- AgCaP (P6̄2m, no. 189): r²SCAN volume 20 Å³ per atom [experimental value: volume = 19.93 Å³/atom (diffraction)]